{"formula": "TlPr4Te3", "sg": "I4/mmm", "xc": "r²SCAN+rVV10", "remark": "4f moments left out", "magnetization M [Bohr magnetons per atom]": 0.00}
{"formula": "LaTa3W2MoS12", "sg": "P3", "xc": "r²SCAN+rVV10", "magnetization M [Bohr magnetons per atom]": 0.00}
{"formula": "CaScS2", "sg": "R-3m", "xc": "DFT (PBEsol)", "magnetization M [Bohr magnetons per atom]": 0.00}
{"formula": "CeZrAs2", "sg": "R-3m", "xc": "r2SCAN meta-GGA", "remark": "the magnetic order is undecided", "magnetization M [Bohr magnetons per atom]": 0.25}
{"formula": "Y3RuTe2", "sg": "C2/m", "xc": "r2SCAN meta-GGA", "magnetization M [Bohr magnetons per atom]": 0.00}
{"formula": "Cu11O3", "sg": "C2/c", "xc": "r2SCAN meta-GGA", "magnetization M [Bohr magnetons per atom]": 0.00}
{"formula": "CaAg2Te2", "sg": "P-3m1", "xc": "HSEsol", "magnetization M [Bohr magnetons per atom]": 0.00}
{"formula": "HfNbS3", "sg": "C2/m", "xc": "r2SCAN meta-GGA", "magnetization M [Bohr magnetons per atom]": 0.00}
{"formula": "gadolinium chromate(V) (GdCrO4)", "sg": "I41/amd", "xc": "r2SCAN meta-GGA", "remark": "the magnetic order is undecided", "magnetization M [Bohr magnetons per atom]": 0.17, "experimental value": "saturation moment per atom 1.312 μB (powder, 4 K, SQUID magnetometry at 9 T)"}
{"formula": "NaLa12Sn2VO24", "sg": "P1", "xc": "r2SCAN meta-GGA", "remark": "the magnetic order is undecided", "magnetization M [Bohr magnetons per atom]": 0.05}
{"formula": "strontium germanate (SrGeO3)", "sg": "P-1", "xc": "HSE06 hybrid DFT", "magnetization M [Bohr magnetons per atom]": 0.00}
{"formula": "Nb6I13F", "sg": "Aea2", "xc": "r²SCANh", "magnetization M [Bohr magnetons per atom]": 0.00}
{"formula": "Ni2SnO4", "sg": "Fd-3m", "xc": "r²SCAN+U", "magnetization M [Bohr magnetons per atom]": 0.00}
{"formula": "Ti3Os5Ge2", "sg": "R-3m", "xc": "BEEF-vdW", "magnetization M [Bohr magnetons per atom]": 0.00}
{"formula": "Ba2VSe4", "sg": "P21/m", "xc": "r²SCAN+rVV10", "remark": "the magnetic order is undecided", "magnetization M [Bohr magnetons per atom]": 0.00}
{"formula": "Na3LiWO5", "sg": "P-1", "xc": "r2SCAN meta-GGA", "magnetization M [Bohr magnetons per atom]": 0.00}
{"formula": "antiperovskite La3SnC", "xc": "r2SCAN meta-GGA", "magnetization M [Bohr magnetons per atom]": 0.00}
{"formula": "nickel(III) oxide (Ni2O3)", "sg": "R-3c", "xc": "r2SCAN meta-GGA", "magnetization M [Bohr magnetons per atom]": 0.40}
{"formula": "Ba31YO31N", "sg": "R3m", "xc": "r²SCAN0", "magnetization M [Bohr magnetons per atom]": 0.00}
{"formula": "CsMo3As3", "sg": "P63/m", "xc": "r2SCAN meta-GGA", "remark": "the magnetic order is undecided", "magnetization M [Bohr magnetons per atom]": 0.08}
{"formula": "SrCaNi", "sg": "P21/m", "xc": "r²SCAN+rVV10", "magnetization M [Bohr magnetons per atom]": 0.00}
{"formula": "AgRe2N4", "sg": "I-42m", "xc": "r2SCAN meta-GGA", "magnetization M [Bohr magnetons per atom]": 0.00}
{"formula": "SrZn15S16", "sg": "P21", "xc": "r²SCANh", "magnetization M [Bohr magnetons per atom]": 0.00}
{"formula": "Ca2LaNi5", "sg": "P-3m1", "xc": "r²SCAN+rVV10", "remark": "the magnetic order is undecided", "magnetization M [Bohr magnetons per atom]": 0.06}
{"formula": "La2NiCu2", "sg": "Cmcm", "xc": "r2SCAN meta-GGA", "magnetization M [Bohr magnetons per atom]": 0.00}
{"formula": "YCu2ScTe4", "sg": "P3m1", "xc": "HSE06 hybrid DFT", "magnetization M [Bohr magnetons per atom]": 0.00}
{"formula": "Tl10Sr12O17", "sg": "C2/m", "xc": "HSE06 hybrid DFT", "magnetization M [Bohr magnetons per atom]": 0.00}
{"formula": "BiSbO3", "sg": "Pnma", "xc": "r²SCAN+D4", "magnetization M [Bohr magnetons per atom]": 0.00}
{"formula": "Th7Ni3", "sg": "P63mc", "xc": "r2SCAN meta-GGA", "magnetization M [Bohr magnetons per atom]": 0.00}
{"formula": "TaW2Co2NiB3", "sg": "Amm2", "xc": "r2SCAN meta-GGA", "magnetization M [Bohr magnetons per atom]": 0.00}
{"formula": "LiSmSi", "sg": "P4/nmm", "xc": "vdW-DF-cx", "remark": "4f moments left out", "magnetization M [Bohr magnetons per atom]": 0.00}
{"formula": "Ba4Nb2O9", "sg": "P2/c", "xc": "MS2", "magnetization M [Bohr magnetons per atom]": 0.00}